| Formula | Space group | Case | measured | Method | Remark | Mean atomic volume [Å^3/atom] |
|---|---|---|---|---|---|---|
| Mo₃ReS₈ | Imm2 | uniaxial strain ∥ [100]: -1.5% | - | GFN1-xTB (tight binding) | doubtful: it relaxed to a cell whose proportions differ from the given one's by over 8% | 18 |
| Cs2AgAlCl6 | Fm-3m | - | - | r²SCAN | - | 27 |
| fcc elemental rhodium | - | under 10 GPa pressure | Rh (Fm-3m) at ambient pressure: volume = 13.75 Å³/atom (diffraction) | PBE+SOC | - | 14 |
| Ga2AlP3 | C222 | +3% biaxial strain in the (010) plane | - | PBE | - | 22 |